Computed values

## rock-salt scandium mononitride in Fm-3m, No. 225, -0.75% (110) biaxial strain
DFT-PBEsol results
volume: 11.0 Å³/atom
measured: unstrained ScN (Fm-3m): volume 11.39 Å³/atom (diffraction)

## Ca2Si3O8 in C2/m, No. 12
PET-OMat-S (machine-learned potential) results
volume: 10.7 Å³/atom

## PbSiGe2 in Pmm2, No. 25
DFT-r2SCAN results
volume: 26.2 Å³/atom

## CsPtO6I in P312
TM results
volume: 17.7 Å³/atom

## MgZnTe2 in Pmn21, +2% uniaxial strain along [100]
DFT-PBEsol results
volume: 30.7 Å³/atom

## GaCd3In4Zr8 in I4/mmm, No. 139
PET-OMAD-S (machine-learned potential) results
volume: 20.6 Å³/atom

## CuCo2Zr3 in P4/mmm, No. 123, -0.5% (001) biaxial strain
DFT-r2SCAN results
volume: 16.2 Å³/atom

## Co5AgAl6 in Cmmm
PET-OMat-S (machine-learned potential) results
volume: 12.4 Å³/atom

## Hf5Te4 in I4/m
DFT-r2SCAN results
volume: 24.1 Å³/atom

## half-Heusler CoVGe
rMS-RPBEl results
volume: 13.7 Å³/atom

## Hg2Cd2STe3 in Pmmm
GAM results
volume: 30.0 Å³/atom

## Ga4Ni5Mn in P4/mmm, No. 123
SevenNet-0 (machine-learned potential) results
remark: doubtful: it relaxed to a cell whose proportions differ from the given one's by over 8%
volume: 12.5 Å³/atom